{"formula": "ordered SrIn0.5Ga1.5O4", "sg": "R-3m", "xc": "PBEsol", "E_form [eV per atom]": -2.07}
{"formula": "Cu5Sn", "sg": "R32", "xc": "PBEsol", "optical reflectance for 589 nm light [%]": 65.75, "index of refraction n for 589 nm light": 1.655, "k at 193 nm": 1.883}
{"formula": "(110) Ba4P2O surface", "sg": "Cmce", "case": "d_slab = 9.7 Å", "xc": "vdW-DF-C09", "IP [eV]": 1.74}
{"formula": "RbMgCrBr6", "case": "(11-20)-oriented film, ~10 Å thick, outermost Br replaced by I", "xc": "WC", "net magnetic moment μ [μB per atom]": 0.33}
{"formula": "HfZr2Rh3", "case": "(001)-oriented film, film thickness ~15 Å, plane indexed on the ordered lattice, Ir replacing the outermost Rh atoms", "xc": "PBEsol", "E_vac − E_F [eV]": 3.87}
{"formula": "(010) Y2Zr2O7 surface", "sg": "C2/m", "case": "d_slab = 4.7 Å", "xc": "HSE06", "mean NN distance [Å]": 2.006, "film thickness t from the outermost nuclear positions [Å]": 3.294, "minimum atomic pair distance r_min [Å]": 1.938}
{"formula": "Ni6HfGe4", "sg": "P-6m2", "case": "Cu substituting for Ni (11-fold site), 1 in 18", "xc": "r2SCAN+rVV10", "density of states within about 0.4 eV of the Fermi energy [states/eV per atom]": 0.466}
{"formula": "ordered In2SSe1.5Te0.5", "case": "neutral Te antisite on the S site (site 1 of 2) in a sheet, calculated in a cell of 20 atoms", "xc": "r2SCAN+SOC", "remark": "doubtful", "electron affinity [eV]": 5.28}
{"formula": "chalcopyrite-type BeSiP2", "xc": "r2SCAN+D4", "V/N [Å^3/atom]": 16.5}
{"formula": "ordered Ga0.75Al0.25As", "sg": "P2_1", "case": "Zn substitutional on Ga (site 3 of 3), 1-in-12 replacement", "xc": "PBEsol", "substitution energy E_sub [eV]": 0.39}
{"formula": "Hf2ZrIn3", "sg": "Cmmm", "case": "(010) surface, 6.6 Å film", "xc": "SOGGA", "density of states within about 0.2 eV of the Fermi energy [states/eV per atom]": 1.084}
{"formula": "NbTi2TeSe5", "sg": "Cm", "xc": "HSE06", "calculated bandgap energy [eV]": 0.00}
{"formula": "Al2B4PAs5", "sg": "Cm", "case": "Si substituting for As (site 3 of 5), 1 in 15", "xc": "r2SCAN", "cell length a [Å]": 12.99, "b-axis length [Å]": 3.517, "c lattice constant [Å]": 8.757, "average of the 4 shortest interatomic distances from the doping site [Å]": 2.067, "relative change in volume per atom [%]": -0.632}
{"formula": "Ca3V2O8", "sg": "C2/m", "case": "Pb substituting for Ca (site 2 of 2), 1 in 12", "xc": "HSE06", "calculated max. energy gap near E_F [eV]": 5.011, "calculated energy of the lowest unoccupied state relative to the highest occupied state [eV]": 5.011, "lab value": "undoped Ca3V2O8 (R3c): band gap = 3.55 eV (powder, UV-vis diffuse reflectance)"}
{"formula": "ordered Sn0.25Ge0.75O2", "sg": "C2", "case": "In substitutional on Ge (site 2 of 2), 1-in-6 replacement", "xc": "PBEsol", "substitution energy E_sub [eV]": 3.52}
{"formula": "Nb2V3Rh", "sg": "P6_3/mmc", "xc": "HSE06", "bulk modulus [GPa]": 230}
{"formula": "CaNiGa6", "sg": "P4/mmm", "case": "neutral Ga vacancy (5-fold site), 32 atoms per supercell, pure elements as reference", "xc": "r2SCAN", "formation energy E_f [eV]": 0.85}
{"formula": "V4O2HF7", "sg": "P1", "xc": "HISS", "maximum spin magnetic moment on a single atom [μ_B]": 1.597}
{"formula": "Ca2Ni4ZnP3", "sg": "P-4m2", "case": "neutral P antisite on the Ni site (site 1 of 3), calculated in a cell of 30 atoms", "xc": "r2SCAN", "mean outward NN displacement Δr around the defect [Å]": 0.171, "maximum host-atom displacement [Å]": 0.360}
{"formula": "SrCa2In2Ge", "sg": "Cmcm", "case": "neutral In vacancy, 36 atoms per supercell, pure elements as reference", "xc": "MACE-MPA-0 (machine-learned potential)", "formation energy E_f [eV]": 1.14}
{"formula": "Nb6PtGe", "sg": "Pm-3", "case": "neutral Nb antisite on the Ge site, 32 atoms per supercell, pure elements as reference", "xc": "r2SCAN", "formation energy E_f [eV]": 0.47}
{"formula": "(001) Hg3ZrSe2Br6 surface", "sg": "P2_1/c", "case": "d_slab = 6.8 Å", "xc": "r2SCAN", "E_surf [J m-2]": 0.23}
{"formula": "AgInSTe", "sg": "Cc", "xc": "PBEsol", "E_form [eV per atom]": -0.31}
{"formula": "(110) ScHf4Rh5 surface", "sg": "P4/mmm", "case": "d_slab = 9.2 Å", "xc": "r2SCAN", "E_surf [J m-2]": 1.56}